Calculated properties

Crystal  Space group  Case  Method  Remark  Net moment [μB/atom]  measured
Tl3Pu  Pm-3m  biaxial ε_∥ = +3%, (111) plane  PBEsol  -  0.00  -
Pt6CrV  P4/mmm  biaxial ε_∥ = +0.75%, (001) plane  PBEsol  -  0.49  -
PdCo3Fe  P21/m  -  PBEsol  -  1.60  -
MnAl6Sn2  P-62m  -  LDA  -  0.05  -
MnAs2O6  P-31m  spins parallel  PBEsol+SOC  -  0.56  -
AlMn3Te6  Pm  under 4.5 GPa pressure  PBEsol  -  0.89  -
L12 FePd3  Pm-3m  -1.6% uniaxial strain along [110]  HISS  doubtful: the cells may be in different spin or electronic states, so their differences needn't come from the stated change  1.07  unstrained FePd3 (Pm-3m): saturation moment per atom = 1.1 μB (magnetic induction)
Ir4MnSc  F-43m  keeping the ScMnNi4 lattice  PBEsol  -  0.66  -
Ni2AuCuCo  P4mm  biaxial ε_∥ = +1.6%, (001) plane  HISS  -  0.75  -
VCsSe2  C2/c  alternating spin-up and spin-down (110) planes  r²SCAN  -  0.00  -
Fe2RuSr3O9  P-3m1  biaxial ε_∥ = -1%, (11-20) plane  PBEsol  -  0.64  -
SnTi3  Pm-3m  keeping the Sc3Sn lattice  WC  -  0.53  -